Computed values

AlS (P6$_{3}$/mmc)
functional: rev-vdW-DF2
magnetic moment per atom: 0.00 μB/atom

NaFeO$_{2}$ (P6$_{3}$/mmc)
functional: r2SCAN+U
magnetic moment per atom: 0.00 μB/atom
observed: NaFeO2 (R-3m): saturation moment per atom 1.25 μB (in a saturating field, pulsed-field magnetization to 25 T)

Sc$_{4}$GeS$_{2}$ (Cmcm)
functional: r2SCAN
magnetic moment per atom: 0.00 μB/atom

VRh (Cmmm)
functional: r2SCAN
magnetic moment per atom: 0.00 μB/atom

MnTi2S6 (C2/m)
functional: r2SCAN
remark: the magnetic order is undecided
magnetic moment per atom: 0.00 μB/atom

HfGeS (P4/nmm)
functional: r2SCAN+rVV10
magnetic moment per atom: 0.00 μB/atom

MgZn$_{7}$O$_{8}$ (P3m1)
functional: HSE06
magnetic moment per atom: 0.00 μB/atom

CuMn$_{2}$O$_{6}$ (P$\bar{3}$1m)
functional: r2SCAN+U
magnetic moment per atom: 0.33 μB/atom

pyrite-type PdN$_{2}$ (Pa$\bar{3}$)
functional: r2SCAN
magnetic moment per atom: 0.00 μB/atom

CaGe2O3 (Pnma)
functional: r2SCAN+rVV10
magnetic moment per atom: 0.00 μB/atom

Ba3O (Cmme)
functional: r2SCAN
remark: the magnetic order is undecided
magnetic moment per atom: 0.12 μB/atom

Ti2V4O9 (P-3c1)
functional: r2SCAN+U
magnetic moment per atom: 0.00 μB/atom

CdSnAs$_{2}$ (P$\bar{4}$m2)
functional: r2SCAN+rVV10
magnetic moment per atom: 0.00 μB/atom

Sr$_{4}$Cu$_{2}$O$_{7}$ (P2$_{1}$/c)
functional: HSE06
magnetic moment per atom: 0.00 μB/atom

KAsO3 (P212121)
functional: HSE06+D3
magnetic moment per atom: 0.00 μB/atom

Ba$_{4}$Mo$_{3}$O$_{10}$ (I4/mmm)
functional: r2SCAN
magnetic moment per atom: 0.00 μB/atom